Computed values

CsCl-type RbBr; r²SCAN+rVV10; density: 4.05 g/cm³; energy above competing phases: -315 meV/atom; cohesive energy: 3.14 eV/atom [experimental value: RbBr (Fm-3m): cohesive energy = 584 kJ/mol (heats of formation); RbBr (face-centred cubic, Fm-3m): density = 3.35 g/cm³]
LiV4O5 (P-1, No. 2); r2SCAN; density: 5.17 g/cm³; cohesive energy: 5.82 eV/atom; states at Fermi level: 0.229 per eV per atom
RbMnMoF6 (F-43m); PBE; formation energy: -2.41 eV/atom
Fe6AuGa (R-3m, No. 166); r2SCAN; formation energy: 0.03 eV/atom
ScTiFe4 (P-3m1); PBE; formation energy: -0.27 eV/atom
Cr2(CN2)3 (C2/m, No. 12); r²SCAN+rVV10; density: 3.11 g/cm³; energy above competing phases: 79 meV/atom; cohesive energy: 5.68 eV/atom
K4PbO4 (I-42m); HSE06; calculated band gap: 3.17 eV
NbVB (Cmcm, No. 63); r2SCAN; volume: 12.2 Å³/atom
Li3FeZrN3 (R3m, No. 160); r2SCAN; density: 4.42 g/cm³; energy above competing phases: 119 meV/atom; cohesive energy: 4.54 eV/atom; states at Fermi level: 0.10 per eV per atom
Pd13Ga5 (C2/m, No. 12); PBE; volume: 15.1 Å³/atom
layered Li2MnO3 (C2/m, No. 12); HSE06; volume: 8.2 Å³/atom [experimental value: volume = 8.24 Å³/atom (diffraction)]
KMn2O4 (P21/m, No. 11); r²SCAN+U; formation energy: -2.01 eV/atom
ScRuRhSb (P4/nmm, No. 129); r2SCAN; volume: 16.2 Å³/atom
MnI2·2H2O (Immm, No. 71); r²SCAN+rVV10; largest atomic moment: 4.04 μB; magnetisation: 0.00 T; lead of parallel spins over the best other order: -55.9 meV per magnetic atom
LiAlF4 (Cccm, No. 66); HSE06; volume: 12.0 Å³/atom
Mn2O4H (P2/m, No. 10); r²SCAN+U; largest atomic moment: 3.27 μB; magnetisation: 0.00 T; lead of parallel spins over the best other order: -18.1 meV per magnetic atom